Calculated properties

* BAlAsBi in P3m1, No. 156: PBE0 calculated smallest direct gap 1.170 eV
* HfSi₅N₈ in I4̄, No. 82, -0.8% uniaxial deformation along [001]: PBE0@PBE calculated smallest direct gap 5.597 eV
* MgY₂O₄ in I4/mmm, No. 139: LAK calculated smallest direct gap 3.753 eV
* HfSi₃O₈ in C2/m, No. 12, same cell size and shape as GeSi₃O₈: HSE06@PBE calculated smallest direct gap 5.728 eV
* Ba3BAsO3 in P63/mmc: HSE06@PBE calculated smallest direct gap 2.529 eV
* rhombohedral BiAlO3 in R3c: HSE06@PBE calculated smallest direct gap 4.354 eV
* FeTeS in Pmn21, +6.75% shear strain between [001] and [100]: HSE calculated smallest direct gap 1.398 eV
* Pb3SnTi2O9 in Cm, -1% uniaxial strain along [010]: r²SCAN+SOC calculated smallest direct gap 2.869 eV
* lithium metaplumbate in C2/c, No. 15: GGA-PBE calculated smallest direct gap 1.321 eV
* 2H-tungsten diselenide in P6₃/mmc, No. 194, +0.8% uniaxial deformation along [11̄00]: GW (G₀W₀@PBE) calculated smallest direct gap 1.948 eV; vs experiment: unstrained WSe2 (2H, P63/mmc): smallest direct gap 1.78 eV (single crystal, 117 K, A exciton series limit, n = 2 to 5, thickness above 200 nm, exciton absorption series)
* InGaMgO4 in R3m, -3% biaxial strain in the (0001) plane: GGA-PBE calculated smallest direct gap 2.402 eV
* scandium(III) telluride in R3̄m, No. 166: GW (G₀W₀@PBE) calculated smallest direct gap 1.938 eV
* In₃Al₂As₅ in R3m, No. 160, +2% (0001) biaxial strain: optB88-vdW (remark: doubtful: the gap is so narrow that the bands may be crossed or inverted) calculated smallest direct gap 0.115 eV
* c-zirconia: HSE06@PBE calculated smallest direct gap 5.592 eV; vs experiment: ZrO2 (monoclinic, P21/c): smallest direct gap 5.3 eV (electron energy loss spectroscopy)
* Cs₂PNO₆ in Pm, No. 6: GLLB-SC calculated smallest direct gap 6.066 eV
* Cd₂Mg₂S₃Te in P3m1, No. 156: LDA calculated smallest direct gap 0.329 eV
* Zn₄SnSiO₈ in I4̄, No. 82, same cell size and shape as Zn₄GeSiO₈: GGA-PBEsol calculated smallest direct gap 1.944 eV
* BaPbHf₂O₆ in Pmm2, No. 25: HSE06@PBE calculated smallest direct gap 5.072 eV
* Pb₂HfZrO₆ in P4/mmm, No. 123, at a pressure of 5 GPa: HSE06@PBE calculated smallest direct gap 3.517 eV
* PbAl₂SnO₆ in R32, No. 155: LAK calculated smallest direct gap 1.371 eV
* sodium bismuth sulfide in R3̄m, No. 166, -1.5% (0001) biaxial strain: GGA-PBEsol calculated smallest direct gap 1.620 eV; vs experiment: NaBiS2 (alloy, Fm-3m): band gap 1.4 eV (nanostructure, optical absorption)
* B4N3P in Cm, -0.75% biaxial strain in the (001) plane: r²SCAN calculated smallest direct gap 2.219 eV
* Sc₂InGaS₆ in Cm, No. 8: GGA-PBE calculated smallest direct gap 1.743 eV
* Y₂In₃GaN₆ in Cm, No. 8: GGA-PBEsol calculated smallest direct gap 1.055 eV
* Mg2CdZnSe4 in Pm, +2% uniaxial strain along [100]: PBE0@PBE calculated smallest direct gap 3.019 eV
* HfSSe in P3m1, No. 156: GW (G₀W₀@PBE) calculated smallest direct gap 2.411 eV
* 2H delafossite copper aluminum oxide, -1.2% (0001) biaxial strain: GW (G₀W₀@PBE) calculated smallest direct gap 2.953 eV
* RbBr in Pm-3m, +2.25% shear strain between [001] and [110]: HSE06@PBE calculated smallest direct gap 5.822 eV; vs experiment: unstrained RbBr (rock salt, Fm-3m): band gap 7.2 eV (mostly low-temperature values)
* AsSbSTe2, sheet, -2% biaxial strain in its plane: LDA (VWN) calculated smallest direct gap 0.952 eV
* MgGeSn2O6 in R3: GGA-PBEsol calculated smallest direct gap 2.115 eV
* Y₂InAl₂N₅ in R3m, No. 160: B3LYP calculated smallest direct gap 2.812 eV
* tin carbide in P6₃mc, No. 186: revPBE calculated smallest direct gap 1.175 eV